crystal & symmetry & system & measured & functional & remark & result \\
\hline
EuGaO3 (europium gallium oxide) & C2/m & +0.8% [100] uniaxial strain & - & HSE & - & maximum atom-resolved spin moment 5.900 μ_B \\
Hf3SSe5 & R3 & - & - & HSE06@PBE & - & calculated direct band gap 2.109 eV \\
SnSiO4 & F-43m & - & - & r²SCAN & - & calculated electronic band gap 3.87 eV \\
TaVO5 (tantalum vanadium oxide) & P2/m & external pressure of 5 GPa & - & GGA-PBEsol & - & longest V–neighbour distance in the first coordination sphere 2.129 Å; ΔV/V0 -4.678 % \\
intermetallic MnAg2Sn & Fm-3m & - & - & GGA-PBEsol & without LO-TO splitting & highest optical phonon frequency at Γ 148 cm^-1 \\
ScLuO3 & R-3c & on the lattice of YLuO3 & - & vdW-DF2 & - & CBM effective mass 0.72 m_e \\
SrGe2Si2 & P-3m1 & - & - & MACE-MPA-0 (machine-learned potential) & - & V/N 22.9 Å³ per atom \\
CoPt2NiSi4 (cobalt platinum nickel silicide) & Pm & -3% [001] uniaxial strain & - & GGA-PBEsol & - & mean density of states in a window of roughly ±0.2 eV centred on EF 0.258 states/eV per atom; strain energy 8.023 meV atom⁻¹; longitudinal stress in uniaxial tension (+) or compression (−) -6.246 GPa \\
CrNiSb (chromium nickel antimonide) & P-62m & (0001) biaxial strain, ε = +1% & - & GGA-PBEsol & - & maximum atom-resolved spin moment 3.092 μ_B; strain energy 0.972 meV atom⁻¹; average in-plane stress (tensile positive) 1.210 GPa \\
Ba2ZrTiO6 (barium zirconium titanium oxide) & Amm2 & +1% [100] uniaxial strain & - & GGA-PBE & - & a-axis lattice constant 8.249 Å; unit-cell edge length b 5.916 Å; unit cell dimension c 5.959 Å; crystallographic density Dx 5.822 g cm⁻³; average nearest-neighbour interatomic distance 2.147 Å; shortest Ti–neighbor distance in the first coordination shell 1.843 Å \\
Zr3TiSi4 & Pm & -2% uniaxial strain along [010] & - & r²SCAN & - & a-axis lattice constant 5.264 Å; unit-cell edge length b 3.679 Å; unit cell dimension c 6.959 Å; crystallographic density Dx 5.347 g cm⁻³; average nearest-neighbour interatomic distance 2.554 Å; shortest Si–neighbor distance in the first coordination shell 2.414 Å \\
intermetallic FeCo2Ni & C2/m & - & - & EAM (force field) & - & V/N 11.2 Å³ per atom \\
3R-MoTe2 & - & - & MoTe2 (P63/mmc): volume = 24.96 Å³/atom (diffraction) & rev-vdW-DF2 & - & V/N 25.5 Å³ per atom \\
SrTiO3 & R3m & - & - & WC & doubtful: it includes the strain energy of another functional's geometry & energy per atom referenced to the P4mm structure -0.03 meV atom⁻¹ \\
intermetallic TiMo & Cmmm & -1.6% [010] uniaxial strain & - & GGA-PBE & - & calculated electronic band gap 0.00 eV \\
Ga3AlP4 & P3m1 & - & - & GGA-PBE & - & enthalpy of formation -0.47 eV/atom \\